Calculated properties

Within PBEsol, L12 Pt$_{3}$Er is found to have an average Fermi velocity of 1.991 10⁵ m/s, a spin polarisation of the electronic states near the Fermi level of -57.35 %, an isotropic shear modulus μ (Hill approximation) of 84.38 GPa, a Young's modulus E in the Hill approximation of 221.8 GPa, a second-order elastic constant C$_{11}$ of 283.8 GPa and a second-order elastic constant C$_{12}$ of 156.4 GPa.
rock-salt YP was studied in PBEsol, where its density of states within about 0.2 eV of the Fermi energy equals 0.115 states/eV per atom, its isotropic shear modulus μ (Hill approximation) equals 61.70 GPa, its Young's modulus E in the Hill approximation equals 151.1 GPa, its second-order elastic constant C$_{11}$ equals 220.4 GPa, its second-order elastic constant C$_{12}$ equals 27.10 GPa and its second-order elastic constant C$_{44}$ equals 45.33 GPa.
A sheet of ZnCl$_{2}$ was studied in PBEsol, where its mean nearest-neighbour distance equals 2.446 Å, its thickness between the outermost atoms equals 2.724 Å, its a equals 3.520 Å and its average Cl-site bond length (3 nearest neighbors) equals 2.446 Å.
OsSc$_{2}$LiO$_{6}$ (No. 14) (+1.5% biaxial strain in the (001) plane) was studied in r2SCAN, where its largest atomic spin magnetic moment equals 2.116 μ_B, its energy difference ΔE with respect to the unstrained lattice equals 3.534 meV per atom and its direction-averaged in-plane stress σ$_{ip}$ (positive for tension) equals 3.620 GPa.
Within TM, BeCu2GeS4 (Ama2) is found to have a directional harmonic mean hole mass ⟨1/m$_{h}$*⟩⁻¹ of 0.536 m_e.
Within r2SCAN, Al$_{5}$Co$_{2}$ (No. 194) is found to have an a of 7.606 Å, a unit cell dimension c of 7.511 Å, a ρ of 4.462 g/cm3, a mean nearest-neighbour distance of 2.366 Å, a d$_{min}$(Al–first shell) of 2.322 Å and a longest Al bond length in the first coordination shell of 3.076 Å. As measured, it has a = 7.672, c = 7.605 Å and a density of 4.329 g/cm³ (X-ray).
Within HSE06+D3(BJ), C$_{12}$H$_{12}$O$_{4}$ (No. 12) is found to have a lowest zone-centre optic mode frequency (negative when imaginary) of 24.47 cm-1.
Within PBEsol+D3(BJ), wurtz-stannite GaCd$_{2}$AgS$_{4}$ (-3.6% uniaxial strain along [001]) is found to have a calculated minimum direct band gap of 1.246 eV. Measurements on unstrained GaCd2AgS4 (Pmn21) find a band gap of 2.28 eV (single crystal, 297 K, optical absorption edge).